Calculated properties

Task: estimate the HSE06 result for KCuZrS3 [Cmcm].
Answer: calculated E<sub>g</sub>^dir 1.51 eV
Experimentally, it has a band gap of 1.4 eV (powder, diffuse reflectance).

Task: estimate the HSE06 result for TlBi3O4Br2 [Amm2].
Answer: calculated E<sub>g</sub>^dir 2.91 eV

Task: estimate the r2SCAN+rVV10 result for CdHgSiTe<sub>4</sub> [I-4, No. 82].
Answer: calculated E<sub>g</sub>^dir 1.36 eV

Q: What does HSE06 give for Th3P4-type Hf<sub>3</sub>N<sub>4</sub>?
A: The calculated E<sub>g</sub>^dir is 1.95 eV, the crystallographic density D<sub>x</sub> is 13.09 g/cm³ and the decomposition energy (negative if stable) is 84 meV atom⁻¹.
Experiment gives it a band gap of 2.05 eV (soft X-ray absorption and emission spectroscopy) and a density of 13.06 g/cm³ (cubic (c-Hf3N4)).